First-principles data

Crystal & Space group & Case & Method & Remark & Top optical phonon [cm-1] & experiment \\
\hline
columbite titanium dioxide & - & -0.5% biaxial strain in the (001) plane & DFT-PBEsol & without LO-TO splitting & 812 & unstrained TiO2 (rutile, P42/mnm): highest zone-centre phonon = 826 cm⁻¹ (Raman-active B2g mode) \\
CdAg2GeSeSTe2 & No. 8 & - & MACE-MPA-0 (machine-learned potential) & without LO-TO splitting & 281 & - \\
ZrHf2SSe5 & No. 8 & +2% biaxial strain in the (001) plane & r²SCAN+D3(BJ) & without LO-TO splitting & 283 & - \\
PbZr2Ba3O9 & No. 164 & -0.75% biaxial strain in the (0001) plane & DFT-PBEsol & without LO-TO splitting & 783 & - \\
Cu2RhIr & No. 99 & - & DFT-PBEsol & without LO-TO splitting & 256 & - \\
In2YCsI4Br2 & No. 1 & +1% uniaxial strain along [001] & DFT-PBEsol & without LO-TO splitting & 176 & - \\
Ag3Au4 & No. 139 & - & SevenNet-l3i5 (machine-learned potential) & without LO-TO splitting & 147 & - \\
SnGaZn4 & No. 47 & - & DFT-PBEsol & without LO-TO splitting & 174 & - \\
CaMgBa2Se4 & No. 10 & - & DFT (r2SCAN) & without LO-TO splitting & 221 & - \\
3R-WS2 & R3m & +1.2% shear strain between [11-20] and [1-100] & DFT (LDA) & without LO-TO splitting & 436 & unstrained WS2 (P63/mmc): highest zone-centre phonon = 438.3 cm⁻¹ (powder, 300 K, infrared reflectance) \\
ZnHg2SSe2 & No. 156 & - & DFT-PBEsol & without LO-TO splitting & 312 & - \\
InSbS3 & No. 12 & - & PET-MAD-S 1.6+D3(BJ) (machine-learned potential) & without LO-TO splitting & 323 & - \\
Al3In3Sb2As4 & No. 156 & at 2 GPa & DFT (r2SCAN) & without LO-TO splitting & 381 & - \\
Al3SbSe2 & Immm & at 0.5 GPa & DFT (r2SCAN) & without LO-TO splitting & 283 & - \\
Ga2AlPSb2 & P3m1 & - & hybrid DFT (HSE06) & without LO-TO splitting & 357 & - \\
Ga3InTe2S2 & No. 156 & - & r²SCAN+D3(BJ) & without LO-TO splitting & 303 & - \\